First-principles data

HSE06@PBE predicts that Si3C5 (P-43m) (-1.5% biaxial strain in the (001) plane) has a theoretical direct gap Eg,dir of 2.167 eV.
LDA gives GaAl2P3 (P3m1) (-1% biaxial strain parallel to (11-20)) a theoretical VBM–CBM gap of 1.3 eV.
Stillinger-Weber (force field) gives Cd2Hg2S3Se (Cm) a lowest ω_opt(Γ) (< 0 if imaginary) of 62.49 1/cm.
AM05 gives MnFe2Co4Ni5 (Pmmm) a magnetic moment per atom of 1.4 Bohr magnetons per atom.
PBE gives HfCrN2 (P-3m1) (remark: doubtful: it includes the strain energy of another functional's geometry) an E_f of -0.9 eV atom⁻¹.
PBE gives Ga4PAs3 (R3m) (remark: without LO-TO splitting) an ω_max(Γ) of 344 1/cm.
LDA gives CdScS2Cl (P2/m) a mean atomic volume of 21 A^3/atom.
In the lab, unstrained Cs2SnCl6 (cubic vacancy-ordered perovskite, Fm-3m) shows an optical gap of 4.4 eV (powder, optical absorption). GW (G₀W₀@PBE) gives vacancy-ordered double perovskite cesium hexachlorostannate (+2% biaxial strain parallel to (001)) a theoretical VBM–CBM gap of 5.3 eV.
PBE gives NaBaSnBiO6 (F-43m) a D_calc of 6.539 g cm⁻³, a ⟨dNN⟩ of 2.261 Å, a lattice constant a of 8.402 Å and a mean Sn-site bond distance (CN = 6) of 2.078 Å.
PBE predicts that K2BiNbO6 (Fm-3m) has a D_calc of 5.640 g cm⁻³, a ⟨dNN⟩ of 2.193 Å, a lattice constant a of 8.246 Å and a mean Bi-site bond distance (CN = 6) of 2.128 Å.
Experiment gives unstrained ZnTe (F-43m) a band gap of 2.39 eV (2 K). PBE0 gives zinc-blende ZnTe (-4.5% [110] uniaxial strain) a theoretical direct gap Eg,dir of 2.437 eV.
PET-OMat-S (machine-learned potential) gives Fe2CoPd2Ni3 (Pmm2) a VRH shear modulus G of 80.88 GPa and a Hill Young's modulus EH of 202.0 GPa.
PBEsol gives SnSi5C3Ge3 (P3m1) an average DOS within approximately ±0.4 eV of the Fermi level of 0.278 states/eV per atom.
As measured, Cr3AlB4 (Pmmm) has a = 2.96, b = 2.98, c = 8.01 Å (diffraction, on the paper's own axes). PBEsol predicts that Cr3AlB4 (Pmmm) has a lattice constant a of 2.903 Å, a lattice constant b of 2.918 Å, a unit-cell parameter c of 8.038 Å, a D_calc of 5.516 g cm⁻³ and a ⟨dNN⟩ of 1.948 Å.
LDA gives TiW4 (C2/m) an average DOS within approximately ±0.2 eV of the Fermi level of 0.627 states/eV per atom.
PET-OMat-S (machine-learned potential) predicts that TiW (Cmmm) (-2% biaxial strain in the (001) plane) has a mean atomic volume of 16 A^3/atom.
GFN1-xTB (tight binding) gives a two-dimensional crystal of WMoSe4 (in-plane εxx = εyy = -2.4%) a theoretical direct gap Eg,dir of 1.864 eV.
r2SCAN predicts that a sheet of MoS2 has an average in-plane Young's modulus Y2D of 130.5 N/m.
rSCAN predicts that CaV2As2 (P-3m1) (+1.5% biaxial strain in the (0001) plane, other dimensions held) has an average DOS within approximately ±0.2 eV of the Fermi level of 0.452 states/eV per atom.
revPBE gives CdTiN2 (R-3m) (+0.8% biaxial strain in the (0001) plane) a theoretical VBM–CBM gap of 0.9 eV.
PBEsol gives MnCdTe2 (R3m) (P = 0.5 GPa) (remark: not the ground state) a relative volume change of -1.121 %.
LDA predicts that cobalt monoboride (CoB) (Pnma) (+1.6% biaxial strain parallel to (001)) has an E(ε) − E(0) of 6.414 meV/atom and a half-trace of the in-plane stress tensor (compression negative) of 8.420 GPa.
PBEsol gives Pt2Pd (P-3m1) a theoretical VBM–CBM gap of 0.0 eV.
PBE gives chromium vanadate-III (remark: not the ground state; doubtful: it includes the strain energy of another functional's geometry) an E_f of -2.2 eV atom⁻¹.